PBEsol gives Ba₄Bi₂S in I4/mmm, No. 139 (at 4.5 GPa) (remark: doubtful: the gap is so narrow that the bands may be inverted) a conduction-band effective mass of 0.29 m_e.
r²SCAN gives Hf₂Zr₄RuSn₂ in Amm2, No. 38 a K_0 of 119 GPa.
PBEsol predicts that ordered In₀.₆Al₀.₄P₀.₄Sb₀.₆ in R3m, No. 160 ([11̄00] axis strained uniaxially by +1.2%) has a computed bandgap energy of 0.00 eV.
PBEsol gives FeIrPt6 in I4/mmm a magnetic moment per atom of 0.55 μ_B/atom.
BEEF-vdW predicts that SrAuAl₂Ge in I4mm, No. 107 has a DOS near E_F (about ±0.2 eV) of 0.270 states/eV per atom.
PET-OMAD-S (machine-learned potential) predicts that cristobalite-type germanium dioxide in P4₁2₁2, No. 92 ([100] axis strained uniaxially by -1%) has a volume of 14.7 Å^3/atom. In the lab, unstrained GeO2 (P42/mnm) shows a volume of 9.26 Å³/atom (diffraction).
HSE06 predicts that Sn₅CdTe₆ in C2/m, No. 12 ([010] axis strained uniaxially by +2%) has a computed bandgap energy of 0.00 eV.
HSE06 predicts that InVO4 in Cmcm (at 15 GPa) has a volume of 10.9 Å^3/atom. Experiment gives InVO4 (Cmcm) at ambient pressure a volume of 13.53 Å³/atom (diffraction).
r²SCAN predicts that PtNi₂Cu₃ in Amm2, No. 38 (applied [001]–[100] shear of +3.38%) has a DOS near E_F (about ±0.2 eV) of 0.655 states/eV per atom, an E_strain of 1.660 meV/atom and a τ of 1.300 GPa.
EAM (force field) gives FeCo2Ni in I4/mmm (remark: without LO-TO splitting) a maximum zone-center phonon frequency (no LO-TO splitting) of 312 1/cm.
r²SCAN+D3(BJ) predicts that C₁₅H₁₀O₂ in P1̄, No. 2 (at 1 GPa) (remark: without LO-TO splitting) has a maximum zone-center phonon frequency (no LO-TO splitting) of 3240 1/cm.
LDA gives NiCu6 in R-3m a computed bandgap energy of 0.00 eV.
PET-OMAD-S (machine-learned potential) gives MgAg2TeSe4 in P2/m a ΔE relative to the Imma ordered structure (46% unlike pairs) of -0.113 meV/atom.
MACE-MPA-0 (machine-learned potential) gives MgNi₂Ga in P4/mmm, No. 123 a ΔE relative to the Fm3̄m configuration of 20.32 meV/atom.
PBEsol gives SrCa₂Ni₉ in R3̄m, No. 166 a magnetic moment per atom of 0.20 μ_B/atom.
r²SCAN predicts that Cu2GaAlO4 in P-3m1 (+0.8% biaxial strain in the (0001) plane) has a conduction-band effective mass of 0.56 m_e.
PET-OMat-S (machine-learned potential) predicts that CaZrSiGeO7 in P1 (-2.4% biaxial strain in the (001) plane, other dimensions held) has an E_strain of 14.08 meV/atom and a mean in-plane normal stress in the tension-positive convention of -7.284 GPa.
r²SCAN predicts that Co2AgRu4 in Imm2 (remark: doubtful: it includes the strain energy of another functional's geometry) has a heat of formation of 0.31 eV atom⁻¹.
rev-vdW-DF2 predicts that Hf₃Br₂Cl₄ in P3m1, No. 156 has a hole effective mass (harmonic mean over directions) of 0.548 m_e.
MEAM (force field) gives MnNi₂ in Cmcm, No. 63 (remark: not the ground state; without LO-TO splitting) a maximum zone-center phonon frequency (no LO-TO splitting) of 277 1/cm.
HSE06 predicts that Na₂TlPO₄ in I4̄2m, No. 121 has a heat of formation of -2.05 eV atom⁻¹.
HSE06 predicts that ruthenium tetraphosphide in C222₁, No. 20 has a D_calc of 4.891 g cm⁻³, an average distance from each atom to its closest neighbor of 2.201 angstrom, a lattice parameter a of 5.110 angstrom, a b of 10.56 angstrom, a c lattice constant of 5.660 angstrom and an avg. NN distance at the Ru site (6 neighbors) of 2.349 angstrom. In the lab, RuP4 (r (CdP4 type), P21/c) shows a density of 4.86 g/cm³ (298 K, X-ray density).
EAM (force field) predicts that Co₆CuAu in P2/m, No. 10 has a lowest q = 0 optical phonon frequency ν_opt (minus sign if imaginary) of 61.39 1/cm.
r²SCAN+SOC predicts that VTaS₄ in Pnc2, No. 30 has a DOS near E_F (about ±0.4 eV) of 0.646 states/eV per atom.
HSE06 gives tantalum dioxide in I4₁/a, No. 88 (applied [110]–[001] shear of +4.5%) an average distance from each atom to its closest neighbor of 1.974 angstrom, a distance from tantalum to the closest atom in its first coordination shell of 1.946 angstrom and a maximum first-shell Ta–neighbour separation r_max of 2.164 angstrom.
HSE06 predicts that Ba₂SnTiO₆ in Fm3̄m, No. 225 has a lattice parameter a of 8.098 angstrom, a D_calc of 6.719 g cm⁻³, an average distance from each atom to its closest neighbor of 2.162 angstrom, a distance from tin to the closest atom in its first coordination shell of 2.074 angstrom and a maximum first-shell Sn–neighbour separation r_max of 2.074 angstrom.
PBEsol gives ordered Ga₀.₆Al₀.₄P₀.₈As₀.₂ in R3m, No. 160 a heat of formation of -0.45 eV atom⁻¹.
SevenNet-l3i5 (machine-learned potential) gives Ti2V4Pd3 in Fmm2 (+1.5% shear strain between [010] and [001]) an E_strain of 0.604 meV/atom and a τ of 0.877 GPa.
r²SCAN predicts that PbAg2GeO4 in I222 has an energy at which optical absorption first reaches 10 per micrometre of 2.549 eV, a reflectivity at 589 nm of 20.66 %, a refractive index at a wavelength of 589 nm of 2.633, a 589 nm extinction coefficient of 0.278, a refractive index at a wavelength of 193 nm of 1.502 and a 193 nm extinction coefficient of 1.140.
SevenNet-0+D3(BJ) (machine-learned potential) predicts that C3Cl3N3 in C2/c (at 2 GPa) has a volume of 15.2 Å^3/atom. Experimentally, C3Cl3N3 (Pmmn) at ambient pressure has a volume of 21.63 Å³/atom (diffraction).
HSE06 gives Tl₂GeClBr₅ in I4mm, No. 107 a volume of 31.3 Å^3/atom.
SCAN gives Ta₂CrZn in P4/mmm, No. 123 a volume of 15.0 Å^3/atom.